Simulation summary

We ran DFT-HSE06 on rhombohedral Ag3 Se8 Sn1 Y3 (R$\bar{3}$m) and found that its calculated widest gap near the Fermi level is 0.692 eV and its calculated gap between filled and empty levels is 0.484 eV.

We ran r2SCAN+D4 on the point defect $\mathrm{Se_{C}}$ in orthorhombic C1 N1 (Pnnm) (doped with 6.25% selenium) and found that its calculated widest gap near the Fermi level is 1.595 eV and its calculated gap between filled and empty levels is 1.595 eV.

When tetragonal As3 Cs1 Mg2 Zn2 (P$\bar{4}$m2) is calculated with DD-r2SCANH, the calculated widest gap near the Fermi level is 1.909 eV and the calculated gap between filled and empty levels is 1.909 eV.

When Ga substituting for Cd (site 3 of 3) in Cd3Zn2Te5 (Cm) (1 in 9) is calculated with DFT-PBEsol, the calculated widest gap near the Fermi level is 0.463 eV and the calculated gap between filled and empty levels is 0.000 eV. When Zn0.40Cd0.60Te (alloy, F-43m) is measured, the band gap is 1.84 eV (film, 4.5 K, exciton photoluminescence plus binding energy).

We ran DFT-HSE06 on the neutral point defect $\mathrm{V_{P}}$ (site 2 of 5) in orthorhombic Al8 As1 P7 (Amm2) (simulation box of 32 atoms) (remark: doubtful) and found that its calculated widest gap near the Fermi level is 1.199 eV and its net spin moment of the cell is 1 μB.

When the point defect $\mathrm{Cl_{I}}$ (4-fold site) in orthorhombic I5 Li2 Rb3 (Immm) (1 of 25 replaced) is calculated with HISS, the calculated widest gap near the Fermi level is 4.893 eV and the calculated gap between filled and empty levels is 4.893 eV.

We ran SCAN+rVV10 on the point defect $\mathrm{Ir_{Os}}$ in monoclinic Cl6 H1 Os1 (C2/m) (1 of 4 replaced) (remark: doubtful) and found that its calculated widest gap near the Fermi level is 0.305 eV.

When the point defect $\mathrm{Ge_{Al}}$ (4-fold site) in brownmillerite dicalcium aluminate (1 of 8 replaced) is calculated with DFT (LDA) (remark: doubtful), the calculated widest gap near the Fermi level is 1.565 eV.

We ran B3PW91 on the neutral point defect $\mathrm{V_{La}}$ (site 1 of 2) in rhombohedral La2 Na1 O6 Ta1 (R3) (simulation box of 30 atoms) (remark: doubtful: the cell, or its vacuum, may be too small for this result) and found that its calculated widest gap near the Fermi level is 2.905 eV, its calculated gap between filled and empty levels is 2.650 eV and its largest spin moment on one atom is 0.874 μB.

We ran DFT-PBEsol on the point defect $\mathrm{In_{Cd}}$ in orthorhombic Cd1 S3 Zn2 (Imm2) (1 of 5 replaced) and found that its calculated widest gap near the Fermi level is 1.329 eV and its calculated gap between filled and empty levels is 0.000 eV.

We ran DFT (LDA) on Cu3PSe4 (Pmn21) (remark: doubtful) and found that its calculated widest gap near the Fermi level is 0.281 eV. In the lab, it shows a band gap of 1.35 eV (optical band gap).

We ran DFT (LDA) on the neutral point defect $\mathrm{V_{O}}$ (site 1 of 4) in monoclinic Mg1 O8 Zn7 (C2) (simulation box of 32 atoms) and found that its calculated widest gap near the Fermi level is 1.660 eV and its calculated gap between filled and empty levels is 1.660 eV.